Calculated properties

ZnPtSc (space group Cmcm, orthorhombic) by r2SCAN → density 9.887 g/cm³, average nearest-neighbor distance 2.676 Å, length of lattice vector a 4.233 Å, unit-cell parameter c 5.240 Å, average nearest-neighbor distance at the 15-coordinate Sc site 3.093 Å; vs experiment: a = 4.253, b = 9.184, c = 5.233 Å (single crystal, single-crystal X-ray diffraction, on the paper's own axes)
NbCo4Al (space group F-43m), +1.5% uniaxial strain along [001] by HSE06 (remark: without LO-TO splitting) → top zone-centre optical mode 397 cm^-1